Crystal	Space group	Case	measured	Functional	Remark	Result
RhPtO4	Cmmm, #65	substitutional bismuth impurity at the rhodium site, 1 in 4	-	DFT (PBEsol)	doubtful	substitution energy 0.28 eV
CuO(101) surface	P42/mmc, #131	7.6 Å film	-	BLYP	-	density of states within about 0.2 eV of the Fermi level 0.722 states/eV per atom
cubic Si3N4	-	-	formation enthalpy -776 kJ/mol (powder, oxide melt drop solution calorimetry)	TPSS	doubtful: it includes the strain energy of another functional's geometry	formation energy -1.07 eV per atom
PbGe3	P63mc	Sb substituting for Pb, 1 in 8	-	DFT (PBEsol)	-	density of states within about 0.4 eV of the Fermi level 0.219 states/eV per atom
alpha-Li3N(10-10) surface	-	15.6 Å film	-	DFT (PBEsol)	-	surface energy 0.56 J/m²
WSSe	Imm2	sheet, 1 layer	-	rev-vdW-DF2	-	ionization energy 5.37 eV
AlGaZnO4	Imma, #74	-	-	DFT (r2SCAN)	-	lattice constant a 5.760 Å; lattice constant b 5.835 Å; lattice constant c 8.220 Å; density 5.436 g/cm³; mean distance to the nearest neighbour 1.932 Å; mean distance from Zn to its 4 nearest neighbours 1.961 Å
Si2CGe	P3m1	(11-20) surface, 6.9 Å film	-	DFT (LDA)	doubtful: it includes the strain energy of another functional's geometry	surface energy 0.66 J/m²